First-principles data

formula	symmetry	expt.	functional	volume [A^3/atom]
UAs2 (uranium diarsenide)	Pnma, #62	UAs2 (P4/nmm): volume = 21.15 Å³/atom (diffraction)	r2SCAN	22.1